Task: estimate the DFT (PBEsol) result for CsLuSc2Zr2N6 in P-3m1.
Answer: volume 13.4 Å³ per atom

Q: What does r2SCAN+rVV10 give for AlTe (aluminium monotelluride) in P63/mmc?
A: The shear modulus is 16 GPa and the Young's modulus is 39 GPa.

Q: What does a learned potential, on slabs that it relaxed and DFT didn't give for KGdCu2O4 in P4/mmm?
A: The mean surface energy of the equilibrium shape, from slabs that a learned potential relaxed and DFT didn't is 0.95 J/m², the share of the equilibrium shape on its main form of face, from slabs that a learned potential relaxed and DFT didn't is 28 %, the flatness of the equilibrium shape, from slabs that a learned potential relaxed and DFT didn't is 1.65, the elongation of the equilibrium shape, from slabs that a learned potential relaxed and DFT didn't is 1 and the sphericity of the equilibrium shape, from slabs that a learned potential relaxed and DFT didn't is 0.90.

Q: What does r2SCAN meta-GGA give for the NaBa4B3N6 (211) surface in Im-3m?
A: The surface energy is 0.74 J/m².

Q: What does r2SCAN meta-GGA give for A15 Nb3In?
A: The net magnetic moment is 0.00 μB per atom.

Task: estimate the a learned potential, on slabs that it relaxed and DFT didn't result for Gd3Cu2Al3O12 in Ia-3d.
Answer: mean surface energy of the equilibrium shape, from slabs that a learned potential relaxed and DFT didn't 1.70 J/m², share of the equilibrium shape on its main form of face, from slabs that a learned potential relaxed and DFT didn't 34 %, flatness of the equilibrium shape, from slabs that a learned potential relaxed and DFT didn't 1, elongation of the equilibrium shape, from slabs that a learned potential relaxed and DFT didn't 1 and sphericity of the equilibrium shape, from slabs that a learned potential relaxed and DFT didn't 0.98

Task: estimate the r2SCAN meta-GGA result for the cesium copper niobium oxide CsCu2NbO4 in I4/mcm.
Answer: net magnetic moment 0.00 μB per atom

Task: estimate the r2SCAN+U result for PbNiO3 (lead nickelate) in R3c.
Answer: formation energy -1.15 eV per atom

Q: What does r2SCAN meta-GGA give for VO2F in Cc?
A: The computed band gap is 1.81 eV.

Task: estimate the r2SCAN meta-GGA result for the potassium mercury gallium sulfide KHg4Ga5S12 in P1.
Answer: electronic permittivity 5.90, lowest optical vibration at Γ 31 cm⁻¹ and highest vibration at Γ, with the longitudinal shift 382 cm⁻¹

Task: estimate the derived from a search for surface states (r2SCAN) result for Cu3Al3Si5P8Se4 in I-4.
Answer: share of the crystal's semilocal gap that the face keeps 100 %

Q: What does r2SCAN meta-GGA give for Y10Rh3Pd27 in I4/m?
A: The formation energy is -0.82 eV per atom.

Q: What does r2SCAN meta-GGA give for intermetallic HfTi3Ru4 in Im-3m?
A: The density is 10.01 g/cm³, the energy above competing phases is 33 meV/atom, the cohesive energy is 6.51 eV/atom and the states at Fermi level is 0.23 per eV per atom.

Q: What does HSE06 hybrid DFT give for the iridium bismuth antimonide Ir2BiSb5 in C2/m?
A: The computed band gap is 0.22 eV.

In the lab, Sr2CaWO6 (double perovskite, P21/c) shows a band gap of 3.51 eV (powder, optical gap quoted from earlier work).
Q: What does r2SCANh give for tetragonal Sr2CaWO6?
A: The computed least direct gap is 4.42 eV, the density is 5.98 g/cm³ and the energy above competing phases is 17 meV/atom.

Task: estimate the r2SCAN+U result for Fe11Ti(PO4)8 in P-1.
Answer: shear modulus 43 GPa and Young's modulus 112 GPa

Task: estimate the HSE06 hybrid DFT result for PbMn3InAl7Te16 in P1.
Answer: net magnetic moment 0.00 μB per atom

Task: estimate the r2SCAN meta-GGA result for RbNb2O4 in Amm2 (face: (1 0 0), rich: Rb).
Answer: surface energy of the lowest termination of (100) at the Rb-rich limit 0.41 J/m² and work function of the lowest termination of (100) at the Rb-rich limit 1.38 eV

Q: What does r2SCAN+rVV10 give for Ra3In4Se5 in P-3m1?
A: The formation energy is -1.28 eV per atom.

Q: What does r2SCAN meta-GGA give for Ba3Sn2RuO9 in P4/mmm?
A: The bulk modulus is 163 GPa.

Task: estimate the HSE06 hybrid DFT result for LiSbSeS in Pnma.
Answer: computed band gap 1.97 eV

Q: What does r2SCAN meta-GGA give for the Cd7Te6S (11-23) surface in R3m?
A: The surface energy is 0.31 J/m².

Task: estimate the r2SCAN meta-GGA result for the Mg16Cd7Sb2Te23 (001) surface in P1.
Answer: surface energy 0.29 J/m²

Q: What does the study of doping limits (r2SCAN, against HSE06's band edges) give for the magnesium tin oxide MgSn2O3 in Pnma?
A: The n-type doping limit below the conduction-band bottom is 0.42 eV, the p-type doping limit above the valence-band top is -0.11 eV and the lower doping limit is -0.11 eV.